santarosaite (copper(II) metaborate), with r2SCAN cell and atomic positions by HSE06 hybrid DFT (remark: on the structure from r²SCAN) → ion-clamped dielectric constant 3.15
tetragonal potassium azide (I4/mcm) by HSE06 hybrid DFT → ion-clamped dielectric constant 2.40; vs measured: electronic permittivity 2.3
ZnSc2S4 thiospinel by DFT-LDA → lattice parameter along the a axis 10.289 Å; vs measured: a = 10.483 Å (spinel)
D8m pentavanadium trisilicide by vdW-DF3-opt2 → lattice parameter along the a axis 9.354 Å, unit cell dimension c 4.701 Å; vs measured: a = 9.428, c = 4.755 Å (tetragonal)
beta-gallia (C2/m) by PBE+D3 → lattice parameter along the a axis 12.353 Å, length of lattice vector b 3.067 Å, unit cell dimension c 5.848 Å, ∠(a, c) 103.69 degrees; vs measured: a = 12.21, b = 3.04, c = 5.8 Å (monoclinic beta, on the paper's own axes)
Hg2SO4 (P2/c) by vdW-DF2 → atomic volume 18.6 Å3/atom; vs measured: volume 16.61 Å³/atom (diffraction)
TiAu2 (I4/mmm) by PET-OMat (a learned potential that was trained on PBE), at its own relaxed structure and not DFT's → formation energy per atom -0.47 eV per atom
spinel iron(II) chromite by HSEsol → atomic volume 10.2 Å3/atom; vs measured: volume 10.50 Å³/atom (diffraction)
rock-salt hafnium mononitride (Fm-3m) by HSE06 hybrid DFT → formation energy per atom -1.76 eV per atom; vs measured: formation enthalpy -88.2 kcal/mol, or -1.91 eV/atom (B1, 298 K)
Zn3P2S8 (P-4n2) by revPBE → lattice parameter along the a axis 8.060 Å, unit cell dimension c 9.263 Å; vs measured: a = 7.823, c = 9.053 Å (diffraction)
rock-salt manganese monosulfide by DFT-LDA → lattice parameter along the a axis 4.800 Å; vs measured: a = 5.224 Å (NaCl type)
EuIn2As2 (P63/mmc) by HSEsol → m_spin(Eu) 6.91 Bohr magnetons
NdTe2 (P4/nmm) by DFT (PBEsol) → lattice parameter along the a axis 4.431 Å, unit cell dimension c 9.053 Å; vs measured: a = 4.413, c = 9.026 Å (diffraction)
BaFeF4 (Cmc21) by r2SCAN+D4 → atomic volume 15.0 Å3/atom; vs measured: volume 15.33 Å³/atom (diffraction)
MgTe2O5 (Pbcn) by HSE06+D3 → static dielectric constant κ 14.4; vs measured: static permittivity 10.5 (ceramic, at 5.3 GHz)
chalcopyrite AgAlSe2 (I-42d) by RPBE → formation energy per atom -0.60 eV per atom
trichromium dicarbide (Pnma) by DFT (PBEsol) → lattice parameter along the a axis 5.422 Å, length of lattice vector b 2.761 Å, unit cell dimension c 11.352 Å; vs measured: a = 5.553 Å (on the paper's own axes)
A15 Ti3Ir (Pm-3n) by r2SCAN meta-GGA → crystal cohesive energy 5.91 eV per atom
Ba3NiTa2O9 (P-3m1) by r2SCANh → atomic volume 13.5 Å3/atom; vs measured: volume 13.53 Å³/atom (diffraction)
Pd2HfGa (Fm-3m) by HSEsol → lattice parameter along the a axis 6.329 Å
CsSmCdSe3 (Cmcm), on the r2SCAN+rVV10 structure by LC-ωPBE (remark: 4f levels left out) → theoretical band gap 7.68 eV; vs measured: band gap 2.47 eV (single crystal, (010) face)
potassium fluoride (Fm-3m) by optB88-vdW → atomic volume 18.8 Å3/atom; vs measured: volume 19.11 Å³/atom (diffraction)
FeOCl (Pmmn) by r2SCAN+rVV10 → lattice parameter along the a axis 3.316 Å, length of lattice vector b 3.722 Å, unit cell dimension c 7.849 Å; vs measured: a = 3.79 Å (on the paper's own axes)
cubic diamond (carbon), with r2SCAN cell and atomic positions by G0W0 from r2SCAN → theoretical band gap 5.76 eV; vs measured: band gap 5.5 eV (diamond)
orthorhombic lanthanum scandium oxide, with r2SCAN cell and atomic positions by HSE06 with spin-orbit coupling → theoretical minimum direct energy gap 5.82 eV; vs measured: band gap 6.0 eV (onset of optical conductivity)
RbAg2SbS4 (P3221) by HSE06 hybrid DFT → atomic volume 27.4 Å3/atom; vs measured: volume 26.49 Å³/atom (diffraction)
C15 LaRh2 (Fd-3m) by revTPSS → atomic volume 18.3 Å3/atom; vs measured: volume 18.49 Å³/atom (diffraction)
Y3Sc2Al3O12 (Ia-3d) by revTPSS → theoretical minimum direct energy gap 4.42 eV; vs measured: band gap 6.0 eV (garnet, 298 K)
Tl2TeI6 (P21/c) by SCAN → lattice parameter along the a axis 7.846 Å, length of lattice vector b 8.446 Å, unit cell dimension c 13.672 Å, ∠(a, c) 124.35 degrees; vs measured: a = 7.765, b = 8.174, c = 13.756 Å (X-ray powder diffraction, on the paper's own axes)
Rh2FeSn (I4/mmm) by revPBE+D3 → atomic volume 14.6 Å3/atom
indium(III) nitride by r2SCAN+D3 → shear modulus (isotropic average) 56.3 GPa, polycrystalline elastic modulus E 149 GPa, orientation-averaged Poisson's ratio 0.326, elastic tensor component C11 226 GPa, elastic tensor component C12 114 GPa, elastic tensor component C13 95.1 GPa; vs measured: C12 104 GPa (wurtzite, 300 K); InN (P63mc): C11 225 GPa (film, grazing-incidence inelastic x-ray scattering), C13 108 GPa (film, grazing-incidence inelastic x-ray scattering)
Rb3Sb2Br9 (P-3m1) by vdW-DF-cx → formation energy per atom -1.16 eV per atom